* ordered Sr$_{0.5}$Ca$_{0.5}$MnBi$_{2}$ in No. 99, under uniaxial strain of -2.4% in the [100] direction: PET-OMat-S (machine-learned potential) (remark: not the ground state) volume 28.8 Å³/atom
* SiPCl in No. 1, under uniaxial strain of +1.6% in the [001] direction: PET-MAD-S 1.6+D3(BJ) (machine-learned potential) volume 26.3 Å³/atom
* Ti3Mo2N5 in R-3m: PBEsol volume 9.5 Å³/atom
* TiSe2 in P42/nmc, at 2 GPa: PBE volume 21.0 Å³/atom; vs measured: TiSe2 (P-3m1) at ambient pressure: volume = 21.80 Å³/atom (diffraction)
* BaFe$_{2}$PbO$_{6}$ in No. 123: PET-OMat-S (machine-learned potential) volume 12.6 Å³/atom
* HfZrO4 in P-4m2, +1% biaxial strain in the (110) plane: PBE volume 11.6 Å³/atom
* W$_{3}$GeSi$_{5}$ in No. 8: PET-OMAD-S (machine-learned potential) volume 13.6 Å³/atom
* LiH in Fm-3m, -2% uniaxial strain along [111]: PET-MAD-S 1.6+D3(BJ) (machine-learned potential) volume 7.5 Å³/atom; vs measured: unstrained LiH (Fm-3m): volume = 8.16 Å³/atom (diffraction)
* rock-salt InN in Fm-3m: PBE volume 13.0 Å³/atom; vs measured: InN (P63mc): volume = 15.39 Å³/atom (diffraction)
* hcp Sn in No. 194: PBEsol volume 26.0 Å³/atom; vs measured: Sn (I41/amd): volume = 27.06 Å³/atom (298 K, diffraction)
* ordered Hf$_{0.5}$Ti$_{0.5}$O$_{2}$ in No. 30: PBE volume 11.6 Å³/atom
* Ti in Im-3m: MACE-MPA-0 (machine-learned potential) volume 17.0 Å³/atom; vs measured: volume = 17.68 Å³/atom (298 K, diffraction)